Simulation summary

| formula | symmetry | case | functional | remark | E_vac − E_CBM [eV] | measured |
|---|---|---|---|---|---|---|
| (100) t-ZrO2 surface | - | film 10.9 angstroms in thickness | DFT-PBEsol | doubtful: the cells may differ in a second way, such as a distortion that only some of them made, so their differences needn't come from the stated change | 2.4 | ZrO2 (phase not stated): electron affinity 2.4 eV |
| GaBP2 | R3m | (11-20) surface, 3.5 Å film | DFT-PBE | - | 3.9 | - |
| (11-20) RbSbF6 surface | R-3 | film 7.7 angstroms in thickness | r2SCAN+D3(BJ)-ATM | - | 3.8 | - |
| (001) rock salt RbCl surface | - | film 6.7 angstroms in thickness | DFT (LDA) | - | 1.6 | RbCl (Fm-3m): electron affinity 0.5 eV (film, photoelectric yield with synchrotron radiation) |
| Hf2PS2Cl | Pm | two-dimensional structure, 2 layers thick | optB86b-vdW | doubtful | 5.4 | - |
| (11-20) Ga2InPAs2 surface | P3m1 | film 10.3 angstroms in thickness | RPBE | - | 3.9 | - |
| (10-10) LuF3 surface | P-3m1 | film 6.7 angstroms in thickness | DFT-PBE | - | 2.0 | - |
| GeSb2SeTe3 | - | neutral tellurium vacancy (V_Te) (next to 3 Ge and 3 Sb) in a sheet, 28-atom supercell | DFT-r2SCAN | doubtful | 5.5 | - |
| (001) pyrite-type PtP2 surface | - | film 5.7 angstroms in thickness | DFT-r2SCAN | - | 5.0 | - |
| monoclinic InSe | - | two-dimensional structure, 4 layers thick | PBE+D3 | - | 4.1 | InSe (layered, R3m): electron affinity 4.45 eV (few layers) |
| Sb2SeTe2 | R3m | two-dimensional structure, 1L | r2SCAN+D4 | doubtful | 4.1 | - |
| (11-20) ZnHgS2 surface | P3m1 | film 7.9 angstroms in thickness | HSE06@PBE | - | 4.1 | - |
| (10-10) ZnHgSe2 surface | P6_3mc | film 7.2 angstroms in thickness | DFT-PBEsol | - | 4.6 | - |
| Bi2O2Se | I4/mmm | (101) surface, 7.4 Å film | DFT-PBE | - | 2.8 | - |
| In4Se2TeS | - | two-dimensional structure | DFT-r2SCAN | doubtful | 4.2 | - |
| (001) AgAsO2 surface | C2 | film 18.9 angstroms in thickness | DFT-r2SCAN | - | 2.7 | - |
| (0001) Al2S3 surface | R-3c | film 8.2 angstroms in thickness | PBE0@PBE | - | 3.9 | - |
| (110) rock salt PbSe surface | - | film 8.7 angstroms in thickness | DFT-PBE | - | 3.6 | PbSe (Fm-3m): electron affinity 4.2 eV |
| 3R-MoS2 | R3m | two-dimensional structure, 2 layers thick | PBE+D2 | doubtful | 4.1 | MoS2 (P63/mmc): electron affinity 4 eV |
| (11-20) wurtzite SiGe surface | P6_3mc | H-capped slab of thickness 7.8 Å | HSE06@PBE | - | 2.8 | - |
| WMoO6 | Pmn21 | sheet, 2 layers | r2SCAN+rVV10 | - | 7.0 | - |
| SnHfSe4 | C2/m | two-dimensional structure, 2 layers thick | HSE06@PBE | - | 5.0 | - |
| Ge2Bi2Se5 | P-3m1 | sheet, 2 layers | r2SCAN+rVV10 | - | 4.8 | - |
| (100) PbGeSSe surface | Pmn2_1 | film 4.1 angstroms in thickness | DFT (LDA) | - | 4.0 | - |
| (11-20) CdPbSSe surface | R3m | film 6.0 angstroms in thickness | DFT-PBEsol | - | 3.6 | - |
| (001) rock salt YbS surface | - | film 8.5 angstroms in thickness | HSEsol | 4f levels left out | 2.6 | - |
| (11-20) Hg2SeTe surface | P3m1 | film 4.6 angstroms in thickness | WC | - | 3.6 | - |
| Sb2Se2Te | R3m | two-dimensional structure, 1L | r2SCAN+D3(BJ) | doubtful | 4.6 | - |
| (11-20) Zn3BeS3Se surface | P3m1 | film 3.7 angstroms in thickness | DFT-PBEsol | - | 3.0 | - |
| Sn2S3Se | Pm | two-dimensional structure, 2 layers thick | DFT (LDA) | doubtful | 5.5 | - |
| (11-20) AlGaSb2 surface | R3m | film 8.8 angstroms in thickness | RPBE | - | 3.9 | - |
| (11-20) PbSb2O6-type CaSb2O6 surface | - | film 10.5 angstroms in thickness | HSE06@PBE | - | 5.0 | - |